Computed values

In experiments on InP (Fm-3m), the bulk modulus is 130 GPa (NaCl, high-pressure phase, extrapolated to zero pressure, ADXD).
Task: estimate the LDA result for rock-salt InP (Fm-3m).
Answer: incompressibility 91 GPa

In experiments on Ta (Im-3m), the bulk modulus is 200 GPa (bcc).
Task: estimate the GGA-PBEsol result for bcc Ta.
Answer: incompressibility 209 GPa

In experiments on WO3 (P21/c), the bulk modulus is 27 GPa.
Q: What does GGA-PBE give for WO3 (P4/nmm)?
A: The incompressibility is 151 GPa.

Task: estimate the PBE+D3(BJ) result for HfSSe (P3m1).
Answer: incompressibility 38 GPa

When WC (WC type, P-6m2) is measured, the bulk modulus is 384 GPa.
Task: estimate the GGA-PBE result for beta-WC.
Answer: incompressibility 367 GPa

As measured, BaFCl (P4/nmm) has a bulk modulus of 44 GPa (single crystal, 298 K, ultrasonic pulse echo and Brillouin scattering).
Task: estimate the LDA result for BaFCl (P4/nmm).
Answer: incompressibility 56 GPa

Q: What does PET-OMat-S+D3(BJ) (machine-learned potential) give for ordered In0.5Ga0.5Sb (P3m1)?
A: The incompressibility is 44 GPa.

Task: estimate the GGA-PBE result for ordered Zn0.75Cd0.25S0.75Se0.25 (Amm2).
Answer: incompressibility 60 GPa

Q: What does SevenNet-l3i5+D3(BJ) (machine-learned potential) give for Cu2In2Se3S (C2)?
A: The incompressibility is 65 GPa.

When AlSb (F-43m) is measured, the bulk modulus is 58.1 GPa.
Task: estimate the GGA-PBEsol result for wurtzite AlSb (P63mc).
Answer: incompressibility 54 GPa

Task: estimate the SevenNet-0 (machine-learned potential) result for MgIn2N2F2 (F-43m).
Answer: incompressibility 79 GPa

Task: estimate the LDA result for Al3N2P (Imm2).
Answer: incompressibility 152 GPa